Simulation summary

compound  space group  lab value  method  remark  heat of formation [eV atom⁻¹]
Hf2PbCaO6  No. 99  -  GGA-PBEsol  -  -3.02
Ta2La2O9  No. 12  -  GGA-PBE  -  -2.86
CuGa2  No. 123  -  GGA-PBEsol  doubtful: it includes the strain energy of another functional's geometry  0.02
khatyrkite (CuAl2)  -  formation enthalpy = -9.75 kcal/mol (298 K)  PET-OMat-S (machine-learned potential)  -  -0.14
PtSi  No. 221  PtSi (Pnma): formation enthalpy = -120 kJ/mol (298.15 K)  GGA-PBE  -  -0.21
NiPtNb  No. 44  -  PET-OMat-S (machine-learned potential)  -  -0.49
ordered Mg0.625Cd0.375Se  No. 16  -  WC  -  -0.98
NaPO3  No. 167  NaPO3 (phase not stated): formation enthalpy = -288.6 kcal/mol, or -2.503 eV/atom (298 K)  MACE-MPA-0+D3(BJ) (machine-learned potential)  -  -1.90
ordered Na0.5Li0.5CuO  No. 71  -  GGA-PBE  doubtful: the cell isn't fully relaxed  -1.03
Li16Sb2N8O  No. 148  -  GGA-PBEsol  -  -0.73
PdCoFe2  No. 63  -  PET-OMat-S (machine-learned potential)  -  0.04
NiTiGeSi  No. 31  -  GGA-PBEsol  -  -0.49
HfScN2F  No. 187  -  PET-MAD-S 1.6 (machine-learned potential)  -  -1.92
NiPtSi  No. 119  -  GGA-PBEsol  -  -0.63
Mo2Cr  P-3m1  -  GGA-PBE  -  0.41
HgNaP  No. 186  -  BLYP  -  -0.36